| Compound | Symmetry | System | Functional | Remark | Result | observed |
|---|---|---|---|---|---|---|
| B6N5Sb | Pmm2 | - | GFN1-xTB (tight binding) | - | atomic volume 7.6 Å³ per atom | - |
| Y2ScGaN | P4/mmm | - | OFR2 | - | formation energy per atom -1.15 eV/atom | - |
| Ru4RhPt | P-6m2 | - | PET-MAD-S 1.6 (machine-learned potential) | - | lowest Γ-point phonon frequency excluding acoustic modes (imaginary reported as negative) 66.37 1/cm | - |
| WNbS2TeSe | Pm | - | r²SCAN+rVV10 | - | atomic volume 21.3 Å³ per atom | - |
| NO2 | Im-3 | at 4 GPa | HSE06+D3 | - | lattice constant a 7.310 angstrom; calculated density 2.347 g/cm³; avg. NN distance rNN 1.186 angstrom; d_min(O–first shell) 1.186 angstrom; maximum first-shell O–neighbour separation r_max 1.186 angstrom | NO2 (solid, Im-3) at ambient pressure: density = 1.979 g/cm³ (78 K); NO2 (Im-3) at ambient pressure: a = 7.793 Å (single crystal, 140 K, single-crystal neutron diffraction) |
| In4PAs2Sb | P-4m2 | - | GFN1-xTB (tight binding) | - | atomic volume 29.2 Å³ per atom | - |
| RaS2 | C2/c | - | r²SCAN+rVV10 | doubtful: it includes the strain energy of another functional's geometry | formation energy per atom -1.66 eV/atom | - |
| ordered Zr0.5Ti0.5Ni3 | Cmmm | - | PBEsol | - | lowest Γ-point phonon frequency excluding acoustic modes (imaginary reported as negative) 111.7 1/cm | - |
| BaIr2P2 | I4/mmm | - | HSE06 | doubtful: it includes the strain energy of another functional's geometry | formation energy per atom -1.00 eV/atom | - |
| AgAl2O3I | Cm | - | r²SCAN | - | mean first-shell distance at the O site 2.021 angstrom | - |
| AgSc3As2Se2 | P-4m2 | - | PBEsol | - | formation energy per atom -0.87 eV/atom | - |
| calcium thioaluminate | I422 | - | PET-OMAD-S (machine-learned potential) | - | elastic constant C44 24.86 GPa; Poisson's ratio (Hill) 0.253; longitudinal sound velocity vl (polycrystalline) 5.472 km/s; vt (polycrystal) 3.145 km/s; elastic-constant Debye temperature TD 376.0 K | - |
| Mn2Co3RuSn2 | Fmmm | - | MACE-MPA-0 (machine-learned potential) | - | modulus of rigidity (Hill average) 79.58 GPa; aggregate Young's modulus Y (VRH) 208.3 GPa; highest phonon frequency at q = 0 for the cell used in the calculation 279.3 1/cm; mixing energy relative to MnCo2Sn and MnRu2Sn in the P4/mmm structure 32.40 meV/atom; Poisson's ratio (Hill) 0.309; longitudinal sound velocity vl (polycrystalline) 5.585 km/s | - |
| Ga2InB2P5 | Cm | - | PBEsol | without LO-TO splitting | top zone-centre optical mode 669 1/cm | - |
| Ti3Os | Immm | - | SCAN+rVV10 | - | near-Fermi-level density of states (DOS, window half-width ≈ 0.2 eV) 1.008 states/eV per atom; mean Fermi velocity ⟨vF⟩ 2.801 10⁵ m/s | - |
| Ti2C | P-31m | on the lattice of W2C | PBEsol | - | near-Fermi-level density of states (DOS, window half-width ≈ 0.2 eV) 1.050 states/eV per atom | - |